When Cu3AsS4 (I-42m) at ambient pressure is measured, the band gap is 1.2 eV. v2-sregTM predicts that luzonite Cu<sub>3</sub>AsS<sub>4</sub> (pressurized to 6 GPa) (remark: doubtful: the gap is so narrow that the bands may be crossed or inverted) has a calculated energy gap of 0.12 eV.
hybrid DFT (HSE06) predicts that Rb<sub>2</sub>KHg<sub>3</sub>Bi<sub>2</sub> [#166] (lattice fixed to that of Rb<sub>2</sub>KAu<sub>3</sub>Bi<sub>2</sub>) has a calculated energy gap of 0.00 eV.
hybrid DFT (HSE06) predicts that Al<sub>2</sub>Se<sub>3</sub>S<sub>2</sub> [#8] (lattice fixed to that of Ga<sub>2</sub>Se<sub>3</sub>S<sub>2</sub>) has a calculated energy gap of 2.74 eV.
DFT (r2SCAN) predicts that Hf<sub>2</sub>N<sub>2</sub>Se [#194] ((0001) in-plane biaxial strain of +0.8%) has a calculated energy gap of 0.94 eV.
Measurements on V (Im-3m) find a band gap of 0 eV (a metal, no gap). EV93 predicts that V [#229] has a calculated energy gap of 0.00 eV.
vdW-DF predicts that BaYPdNiO<sub>5</sub> [#99] (lattice fixed to that of BaYCuNiO<sub>5</sub>) has a calculated energy gap of 0.00 eV.
DFT (r2SCAN) gives AuS<sub>2</sub>Cl [#20] (uniaxial strain ∥ [100]: -0.5%) (remark: doubtful: the k-points may have missed a band edge, or a crossing of bands) a calculated energy gap of 1.23 eV.
evGW0@r2SCAN predicts that C<sub>12</sub>H<sub>14</sub>N<sub>4</sub>O<sub>6</sub>Hg [#2] has a calculated energy gap of 5.07 eV.
DFT (r2SCAN) predicts that Cu<sub>6</sub>V<sub>2</sub>S<sub>4</sub>TeSe<sub>3</sub> [#8] (+1% biaxial strain parallel to (001), zero out-of-plane strain) has a calculated energy gap of 0.92 eV.
hybrid DFT (HSE06) predicts that Hf<sub>5</sub>Pb [#65] has a calculated energy gap of 0.00 eV.
PBEsol+DMFT gives CoIr2Pd3 [R32] a calculated energy gap of 0.00 eV.
hybrid DFT (HSE06) gives NiB4 [R-3m] a calculated energy gap of 0.00 eV.
RS-DDH predicts that Cs<sub>2</sub>AlGaC<sub>4</sub>O<sub>12</sub> [#2] (+2% [100] uniaxial strain, lateral dimensions fixed) has a calculated energy gap of 7.92 eV.
HSE06+D3 gives C<sub>2</sub>H<sub>4</sub>N<sub>2</sub>Te<sub>2</sub> [#14] a calculated energy gap of 1.76 eV.
Experiment gives GaSe (P63/mmc) a band gap of 2.09 eV (hexagonal). HSE06+D3 gives beta-GaSe [P63/mmc] a calculated energy gap of 1.95 eV.
HSE06+D3 gives InGaAl4Se6 [Cm, monoclinic] a calculated energy gap of 2.39 eV.
optB88-vdW+SOC gives AlCu<sub>5</sub> [#10] a calculated energy gap of 0.00 eV.
optB88-vdW gives VMo<sub>3</sub>S<sub>7</sub>Se [#8] (uniaxial strain ∥ [001]: -3%) a calculated energy gap of 0.00 eV.
HSEsol gives LiMnI<sub>4</sub> [#10] a calculated energy gap of 0.00 eV.
In the lab, BaCu2S2 (phase not stated) shows a band gap of 2.3 eV. DFT (r2SCAN) predicts that beta-BaCu<sub>2</sub>S<sub>2</sub> has a calculated energy gap of 0.75 eV.
GFN1-xTB (tight binding) gives W<sub>3</sub>MoS<sub>6</sub>Se<sub>2</sub> [#156] a calculated energy gap of 0.59 eV.
hybrid DFT (HSE06) predicts that SrMg<sub>2</sub>Ag<sub>2</sub> [#139] has a calculated energy gap of 0.00 eV.
In experiments on unstrained BeTe (F-43m), the band gap is 2.8 eV (indirect). hybrid DFT (HSE06) gives B3 BeTe (uniaxial strain ∥ [110]: +2.4%) a calculated energy gap of 2.49 eV.
rev-vdW-DF2 gives CuSiS<sub>2</sub>Se [#12] a calculated energy gap of 0.00 eV.